Computed values

Compound, Space group, System, expt., Theory, Remark, Result
hexagonal BaNiO3, "P6_3mc, No. 186", -, -, DFT (PBEsol), doubtful, mean electronic relative permittivity 6.471; long-wavelength refractive index (mean over directions) 2.544
rhombohedral K2BaMo2O8, "R-3m, No. 166", +2% axial strain in the [1-100] direction, -, r²SCAN+D3(BJ)-ATM, -, mean electronic relative permittivity 2.924; long-wavelength refractive index (mean over directions) 1.710
orthorhombic Rb4HICl2, "Cmmm, No. 65", -, -, DFT (r2SCAN), -, mean electronic relative permittivity 2.469; long-wavelength refractive index (mean over directions) 1.571
tetragonal K5LiO2Po, "P4/mmm, No. 123", -, -, DFT (PBEsol), doubtful, mean electronic relative permittivity 3.696; long-wavelength refractive index (mean over directions) 1.922
wurtz-stannite MgCu2SiSe4, -, +2.4% axial strain in the [010] direction, -, DFT (r2SCAN), doubtful, mean electronic relative permittivity 7.051; long-wavelength refractive index (mean over directions) 2.655
rhombohedral ZnInPS, "R3m, No. 160", -, -, DFT (r2SCAN), doubtful, mean electronic relative permittivity 7.301; mean lattice thermal conductivity at 300 K 13.50 W/(m K); lattice thermal conductivity across the c axis at 300 K 12.42 W/(m K); lattice thermal conductivity along the c axis at 300 K 15.68 W/(m K); mean lattice thermal conductivity at 300 K with a single isotope of each element 13.72 W/(m K); long-wavelength refractive index (mean over directions) 2.702
monoclinic Ga2Se3, -, -, Ga2Se3 (F-43m): refractive index = 2.7 (Wemple-DiDomenico fit to the index from reflectance below the gap); Ga2Se3 (phase not stated): electronic permittivity = 8.9, DFT (PBEsol), doubtful, mean electronic relative permittivity 8.522; long-wavelength refractive index (mean over directions) 2.919
tetragonal MgSnN2, "I-42d, No. 122", -, -, DFT (PBEsol), doubtful, mean electronic relative permittivity 6.386; long-wavelength refractive index (mean over directions) 2.527
monoclinic BaNb2O6, "C2/m, No. 12", -, -, DFT (r2SCAN), -, mean electronic relative permittivity 3.891; long-wavelength refractive index (mean over directions) 1.972
ZnGa2STe2Se, P1, +1.6% biaxial strain in the (100) plane, -, DFT (PBEsol), doubtful, mean electronic relative permittivity 9.128; long-wavelength refractive index (mean over directions) 3.021
hexagonal RbICl2, "P6_3/mmc, No. 194", -, -, DFT (PBEsol), -, mean electronic relative permittivity 2.572; long-wavelength refractive index (mean over directions) 1.604; birefringence (extraordinary less ordinary index) 0.446
AgIrS2, P-3m1, -, -, r²SCAN+D3(BJ)-ATM, doubtful, mean electronic relative permittivity 14.75; long-wavelength refractive index (mean over directions) 3.840
rhombohedral CaMgSe2, "R-3m, No. 166", -, -, EV93, -, mean electronic relative permittivity 5.723; long-wavelength refractive index (mean over directions) 2.392; birefringence (extraordinary less ordinary index) 0.010
rhombohedral CsRhS2, "R-3m, No. 166", -, -, DFT (PBEsol), doubtful, mean electronic relative permittivity 11.15; mean lattice thermal conductivity at 300 K 7.115 W/(m K); lattice thermal conductivity across the c axis at 300 K 9.461 W/(m K); lattice thermal conductivity along the c axis at 300 K 2.422 W/(m K); mean lattice thermal conductivity at 300 K with a single isotope of each element 7.156 W/(m K); long-wavelength refractive index (mean over directions) 3.340
monoclinic BeInAlSe2S2, "C2, No. 5", -, -, DFT (r2SCAN), -, mean electronic relative permittivity 5.557; long-wavelength refractive index (mean over directions) 2.357
trigonal SrTa2O6, "P-31m, No. 162", -, -, DFT (PBEsol), -, mean electronic relative permittivity 4.077; long-wavelength refractive index (mean over directions) 2.019; birefringence (extraordinary less ordinary index) -0.332
monoclinic Ag2PbZrS2Se2, "C2, No. 5", -, -, DFT (r2SCAN), doubtful, mean electronic relative permittivity 8.206; long-wavelength refractive index (mean over directions) 2.865
tetragonal LiAgSO4, "I-4, No. 82", -, -, DFT (LDA), -, mean electronic relative permittivity 2.663; long-wavelength refractive index (mean over directions) 1.632; birefringence (extraordinary less ordinary index) 0.017
tetragonal RbKMgGeO4, "I-4, No. 82", -, -, BLYP, -, mean electronic relative permittivity 2.768; long-wavelength refractive index (mean over directions) 1.664; birefringence (extraordinary less ordinary index) -0.013
SrSc2O4, Cmcm, -, -, AK13, -, mean electronic relative permittivity 4.172; long-wavelength refractive index (mean over directions) 2.042
spinel CaIn2S4, -, -, -, r²SCAN+D3(BJ)-ATM, -, mean electronic relative permittivity 5.417; long-wavelength refractive index (mean over directions) 2.328; birefringence (extraordinary less ordinary index) 0.000
orthorhombic HgMg3Te2Se2, "Cmm2, No. 35", -, -, DFT (r2SCAN), -, mean electronic relative permittivity 5.943; long-wavelength refractive index (mean over directions) 2.438
ThNF, R-3m, -, -, DFT (r2SCAN), -, mean electronic relative permittivity 4.916; long-wavelength refractive index (mean over directions) 2.217; birefringence (extraordinary less ordinary index) -0.269
monoclinic Cs2H2SeS, "Pm, No. 6", -, -, r²SCAN+D3(BJ)-ATM, -, mean electronic relative permittivity 2.765; long-wavelength refractive index (mean over directions) 1.663
trigonal RbPbTlBr6, "P312, No. 149", "+1.5% (11-20) biaxial strain, out-of-plane dimension fixed", -, DFT (r2SCAN), -, mean electronic relative permittivity 3.350; long-wavelength refractive index (mean over directions) 1.830
tetragonal NaAg4I5, "I4/mmm, No. 139", -, -, r²SCAN+D3(BJ)-ATM, -, mean electronic relative permittivity 5.665; long-wavelength refractive index (mean over directions) 2.380; birefringence (extraordinary less ordinary index) -0.020
tetragonal CdMgSSe, "P-4m2, No. 115", -, -, r²SCAN+D4, -, mean electronic relative permittivity 4.865; long-wavelength refractive index (mean over directions) 2.206; birefringence (extraordinary less ordinary index) -0.014
Zn2SnSe4, I-4, at 1.5 GPa, -, DFT (PBEsol), doubtful, mean electronic relative permittivity 9.199; long-wavelength refractive index (mean over directions) 3.033
trigonal Ca2SF2, "P-3m1, No. 164", -, -, DFT (r2SCAN), -, mean electronic relative permittivity 3.173; long-wavelength refractive index (mean over directions) 1.781; birefringence (extraordinary less ordinary index) -0.081
rhombohedral BiGaF6, "R-3, No. 148", at the lattice parameters of BiInF6, -, DFT (PBEsol), "doubtful: a control may not isolate what it is meant to, or may not be quite as described", mean electronic relative permittivity 2.447
ZnHg3W2O8, P1, -, -, DFT (PBEsol), -, mean electronic relative permittivity 6.106; long-wavelength refractive index (mean over directions) 2.471
cubic Cs2NaAlBr6, "Fm-3m, No. 225", -, -, DFT (PBEsol), -, mean electronic relative permittivity 3.342; long-wavelength refractive index (mean over directions) 1.828; birefringence (extraordinary less ordinary index) 0.000